Q: What does r²SCAN give for the (100) NiCu2 surface (space group Immm, No. 71) (slab thickness = 5.0 Å)?
A: The E_vac − EF is 4.5 eV.

Task: estimate the GGA-PBE result for the (110) monoclinic Cr3Se4 surface (space group C2/m, No. 12) (slab thickness = 10.5 Å).
Answer: E_vac − EF 4.9 eV

Q: What does PW91 give for the (001) B20 manganese silicide surface (space group P213, No. 198) (slab thickness = 4.5 Å)?
A: The E_vac − EF is 4.4 eV.

Task: estimate the PBE+D3(BJ) result for a sheet of SnCuO2 (space group P4mm, No. 99) (2-layer) (remark: doubtful).
Answer: E_vac − EF 5.2 eV

Task: estimate the DFT-LDA result for a (111) film of Al3Co (with a thickness of about 11 Å).
Answer: E_vac − EF 4.4 eV

Experimentally, the (111) surface of Fe (Im-3m) has a work function of 4.81 eV ((111) face).
Q: What does PBE+rVV10L give for the (111) bcc elemental iron surface (space group Im-3m, No. 229) (slab thickness = 5.6 Å)?
A: The E_vac − EF is 4.1 eV.

Q: What does PBE+D3(BJ) give for a sheet of MoVS4 (space group Pmmn, No. 59) (1-layer slab)?
A: The E_vac − EF is 5.9 eV.

Q: What does PBE+rVV10L give for the (010) Ti3MoCN surface (space group Imm2, No. 44) (slab thickness = 6.3 Å)?
A: The E_vac − EF is 3.6 eV.

Q: What does RPBE give for the (11-20) RhPt surface (space group R-3m, No. 166) (slab thickness = 9.5 Å)?
A: The E_vac − EF is 4.8 eV.

Q: What does PW91 give for the (11-20) surface of Ge3Si2C3 (space group P3m1) (8.2 Å film)?
A: The E_vac − EF is 4.6 eV.

Task: estimate the GGA-PBEsol result for a (0001) film of Te (about 14 Å thick, with S for the outermost Te).
Answer: E_vac − EF 5.3 eV

Task: estimate the GGA-PBE result for the (010) TaNbSb2 surface (space group Imm2, No. 44) (slab thickness = 7.4 Å).
Answer: E_vac − EF 4.5 eV

Q: What does GGA-PBE give for the (11-20) surface of L11 PtCo (space group R-3m) (4.1 Å film)?
A: The E_vac − EF is 5.0 eV.

Task: estimate the r²SCAN result for the (010) HfZr2N3 surface (space group Pmmn, No. 59) (slab thickness = 9.2 Å).
Answer: E_vac − EF 2.0 eV

When InAs (F-43m) is measured, the work function is 4.55 eV (300 K, photoelectric emission).
Task: estimate the GGA-PBEsol result for the (001) surface of rock-salt InAs (space group Fm-3m) (16.9 Å film).
Answer: E_vac − EF 4.6 eV

Q: What does vdW-DF-cx give for the (001) PdNi5 surface (space group P2/m, No. 10) (slab thickness = 18.3 Å)?
A: The E_vac − EF is 5.1 eV.